First-principles data

Within DFT-PBEsol, AlGa5P6 (P3m1, #156) is found to have a density ρ of 3.857 g/cc, a ⟨dNN⟩ of 2.354 Å, a lattice parameter a of 3.836 Å, a c-axis length of 18.96 Å and a P-site bond length averaged over the 4 nearest neighbours of 2.356 Å.
In3SbP2 (I-4m2, #119) (biaxially strained by -1% in the (110) plane) was studied in DFT-PBE (remark: without LO-TO splitting), where its ω_max(Γ) equals 287 cm⁻¹. When In3SbP2 (alloy, F-43m) is measured, the highest zone-centre phonon is 295 cm⁻¹ (film, room-temperature Raman scattering).
Within DFT-PBE, HfVCr4 (P-3m1) is found to have a lattice parameter a of 4.901 Å and a c-axis length of 7.912 Å.
rutile-type WO2 (biaxially strained by +1.2% in the (001) plane) was studied in DFT (LDA) (remark: doubtful), where its N(E) within ~0.2 eV of EF equals 0.231 states/eV per atom.
MnCdSe2 (Cm, #8) (biaxially strained by +0.8% in the (010) plane) was studied in DFT-PBEsol, where its longest Se–X distance (X = first-shell neighbor) equals 2.643 Å and its perpendicular strain ε⊥ along the (010) normal equals -0.900 %.
LaRu2P2 (I4/mmm) (+1.2% biaxial strain in the (110) plane) was studied in DFT-PBE, where its N(E) within ~0.2 eV of EF equals 0.558 states/eV per atom, its strain-induced change in total energy equals 3.789 meV/atom and its average in-plane normal stress (+ tensile, − compressive) equals 2.965 GPa.
LiNa5S6 (Amm2) was studied in AM05, where its E_form equals -0.87 eV per atom.
Within DFT-HSE06, Rb5Cd2As3 (I4/mmm) is found to have a calculated VBM–CBM gap of 0.00 eV.
GeSi5 (P3m1, #156) was studied in DFT-r2SCAN (remark: doubtful: it includes the strain energy of another functional's geometry), where its E_form equals 0.01 eV per atom.
YF3 (Pnma, #62) was studied in HSE06@PBE, where its calculated smallest valence-to-conduction band gap at the same k-point equals 10.03 eV.
Within MS2, hcp Ru (P63/mmc) is found to have a N(E) within ~0.2 eV of EF of 0.780 states/eV per atom and an average electron speed at the Fermi level of 6.618 10⁵ m/s.
Pt4ZrSr (F-43m, #216) was studied in DFT-r2SCAN, where its N(E) within ~0.2 eV of EF equals 0.410 states/eV per atom.